Simulation summary

- Ge3CO8 in #65: revPBE+D3(BJ) mean electron effective mass 0.24 m_e
- PbAl2TiO6 in #123: SevenNet-l3i5 (machine-learned potential) volume 10.1 Å³/atom
- Sn2Pt2S7Se in #8, -2% [010] uniaxial strain: DFT-PBE longest distance from Sn to its first shell of neighbours 2.704 Å, mean transverse strain 0.495 %
- MoSTe in R3m: rVV10 computed smallest direct gap 1.276 eV
- PbAl2HfO6 in P4/mmm: MACE-MPA-0 (machine-learned potential) lowest optical phonon at the zone centre (negative if imaginary) -188.1 cm⁻¹
- GaSe, 2D sheet, +1% uniaxial strain along the shortest lattice vector, other dimensions fixed: PW91 electron affinity 4.16 eV
- NaCl-type NaI: PBE+D3 (remark: without LO-TO splitting) highest zone-center phonon frequency 125 cm-1; vs experimental value: NaI (Fm-3m): highest zone-centre phonon = 115 cm⁻¹ (film, far-infrared transmission)
- TaGeSi in #153: DFT-PBE formation energy -0.33 eV/atom
- In3BP4 in #215: DFT-PBEsol computed band gap 0.45 eV
- Na2Ca3Te4 in #215: DFT (LDA) mean electron effective mass 0.30 m_e
- WNbAl6 in #12, at 8 gigapascals: DFT-PBEsol lattice constant a 9.057 Å, lattice constant b 3.787 Å, lattice constant c 7.417 Å, density 6.278 g/cm³, mean distance to the nearest neighbour 2.640 Å, mean distance from the W site to its 12 nearest neighbours 2.733 Å
- YSc2N3 in #12, biaxial ε∥ = +1%, (100) plane: DFT-PBE energy relative to the unstrained cell 2.970 meV/atom, mean in-plane stress, positive in tension 4.047 GPa
- AgAl in P-6m2, +1% biaxial strain in the (0001) plane: TPSS volume 16.6 Å³/atom; vs experimental value: unstrained AgAl (R-3m): volume = 17.18 Å³/atom (diffraction)
- cubic perovskite CaZrO3: DFT-PBEsol bulk modulus 167 GPa; vs experimental value: CaZrO3 (Pnma): bulk modulus = 154 GPa
- RhHgPb4 in I422, +1.5% uniaxial strain along [100]: SCAN density of states within about 0.2 eV of the Fermi level 0.555 states/eV per atom
- PrCoMnSi2 in #119: DFT-PBEsol computed band gap 0.00 eV